Computed values

Calculations on NaBCl$_{4}$ (I4$_{1}$/a, tetragonal) with r2SCAN+rVV10 yield a calculated least direct gap of 5.79 eV. Calculations on Mo$_{2}$OsB$_{2}$ (Pnnm, orthorhombic) with PBEsol, quasi-harmonic to first order yield a mean linear thermal expansion from 300 to 1000 K by PBEsol of 7.2 10⁻⁶/K, a mean linear thermal expansion at 300 K by PBEsol of 6.3 10⁻⁶/K, a mean Grüneisen parameter at 300 K by PBEsol of 2.08 and a thermal pressure coefficient at 300 K by PBEsol of 6.30 MPa/K. With r2SCAN+rVV10, we obtain for GeTeS (I2$_{1}$2$_{1}$2$_{1}$, orthorhombic) a volume of 29 Å³/atom. With r2SCAN, we obtain for NaC4N3 (P6322) (remark: without LO-TO splitting) a top optical phonon of 2284 cm-1. With r2SCAN, we obtain for SbAsTe3 (P3m1) a density-of-states mass of the electrons of 0.56 mₑ, an electron mass in the lightest direction in r2SCAN of 0.11 mₑ, an electron mass in the heaviest direction in r2SCAN of 0.21 mₑ, an electrons' distance to the next band at their edge of 0.46 eV, a density-of-states mass of the holes of 0.52 mₑ and a hole mass in the lightest direction of 0.24 mₑ. Calculations on H6 Mn1 Na1 Sr2 (Fm-3m) with r2SCAN+rVV10 yield an energy of formation of -0.5 eV/atom. With r2SCAN+rVV10, we obtain for Mg2P2Se6 (R-3) a density-of-states mass of the electrons of 2.98 mₑ, an electron mass in the lightest direction of 0.44 mₑ, an electrons' distance to the next band at their edge of 0.17 eV, a density-of-states mass of the holes of 3.94 mₑ, a hole mass in the lightest direction of 0.65 mₑ and a holes' distance to the next band at their edge of 0.48 eV. With r2SCAN, we obtain for NaAuTe (Cmcm, orthorhombic) a density of 6.50 g/cm³, an energy above competing phases of 20 meV/atom and a cohesive energy of 2.86 eV/atom. Calculations on K$_{3}$Ca$_{2}$As$_{3}$ (I4cm, tetragonal) (temperature: 300) with Boltzmann equation in PET-MAD, on a structure that the potential relaxed and DFT didn't yield a share of the lattice thermal conductivity that is tunnelling between modes at 300 K by the Boltzmann equation in a learned potential of 27 %, a share of the heat-carrying phonons' scattering that is by four-phonon collisions at 300 K by the Boltzmann equation in a learned potential of 11 % and a free path beyond which half of the heat is carried at 300 K by the Boltzmann equation in a learned potential of 13.3 nm. Calculations on NaAlTe$_{2}$ (Fdd2, orthorhombic) with r2SCAN+rVV10 yield a net moment of 0.0 μB/atom. With anisotropic Eliashberg theory in PBEsol, we obtain for NaCl-type ThSb a superconducting temperature by anisotropic Eliashberg theory of 0.0 K. With r2SCAN, of the electrons alone, at long wavelengths, we obtain for Na$_{3}$Sm$_{2}$(BO$_{3}$)$_{3}$ (Ima2, orthorhombic) a refractive index of 1.732 and a birefringence of 0.034. With Boltzmann equation in PET-MAD, on a structure that the potential relaxed and DFT didn't, we obtain for CaTh2N2F4 (I4/mmm) (temperature: 300) a share of the lattice thermal conductivity that is tunnelling between modes at 300 K by the Boltzmann equation in a learned potential of 9 %, a share of the heat-carrying phonons' scattering that is by four-phonon collisions at 300 K by the Boltzmann equation in a learned potential of 9 % and a free path beyond which half of the heat is carried at 300 K by the Boltzmann equation in a learned potential of 4.4 nm. Calculations on CsNaCdSe$_{2}$ (I$\bar{4}$m2, tetragonal) with a fit to the RPA's screening (on r2SCAN's bands) yield an inverse range of the screening of 1.15 Å⁻¹. Calculations on HgIn (P$\bar{3}$m1, trigonal) with r2SCAN+rVV10 yield a net moment of 0.0 μB/atom. Calculations on Sr2PbO4-type Cd$_{2}$SnO$_{4}$ with r2SCAN yield a volume of 13 Å³/atom. In the lab, it shows a volume of 12.51 Å³/atom (diffraction). With r2SCAN with independent particles and HSE06's gap, at long wavelengths, we obtain for NaMg$_{4}$GaP$_{4}$ (C2/m, monoclinic) (gap: HSE06, wavelength: 589, thickness: 500) a long-wave refractive index by independent particles of 2.78 and a long-wave birefringence by independent particles of 0.092. Calculations on KSi$_{2}$P$_{3}$ (C2/c, monoclinic) with r2SCAN+rVV10 with independent particles and HSE06's gap, at long wavelengths yield a long-wave birefringence by independent particles of 0.015 and a long-wave refractive index by independent particles of 2.76. With r2SCAN, we obtain for glaserite-type K$_{1.5}$Na$_{0.5}$CrO$_{4}$ an electronic permittivity of 2.71, a lowest optical vibration of 35 cm⁻¹, a highest vibration at Γ, with the longitudinal shift of 1030 cm⁻¹ and a polar coupling factor 1/ε∞ − 1/ε0 of 0.252. With r2SCAN, we obtain for KAu$_{5}$Cd$_{4}$ (P4/mmm, tetragonal) an energy of formation of -0.2 eV/atom. Calculations on Pr$_{4}$Sc$_{3}$Rh$_{5}$O$_{18}$ (P2$_{1}$, monoclinic) with r2SCAN (remark: without LO-TO splitting) yield a top optical phonon of 722 cm-1. With r2SCAN+rVV10, we obtain for La3AcTe2 (I4mm) an energy of formation of -1.2 eV/atom. With r2SCAN, we obtain for GaGeP (P3m1) (remark: or more) an electron mass in the heaviest direction of 50 mₑ and a hole mass in the heaviest direction of 50 mₑ. With r2SCAN, we obtain for NaPb$_{3}$ (Pm$\bar{3}$m, cubic) a density of 9.15 g/cm³, an energy above competing phases of -19 meV/atom, a cohesive energy of 2.55 eV/atom and a states at Fermi level of 0.50 per eV per atom.